[revTPSS] BaSrHfTiO6 (space group No. 216), +3.6% biaxial strain in the (110) plane: calculated band gap = 2.41 eV
[PBE+U] cobalt indate (CoIn2O4) (space group No. 227): V/N = 13.2 Å3/atom
[AM05] orthorhombic tridymite (silica) (space group No. 20), +1.6% uniaxial strain along [100]: calculated min. direct gap = 5.842 eV; vs experiment: unstrained SiO2 (P42/mnm): optical gap = 8.75 eV (single crystal, 290 K, optical absorption threshold)
[MACE-MPA-0 (machine-learned potential)] ZrTaB2 (space group P4/mmm) (remark: without LO-TO splitting): highest optical phonon frequency at Γ = 580 cm⁻¹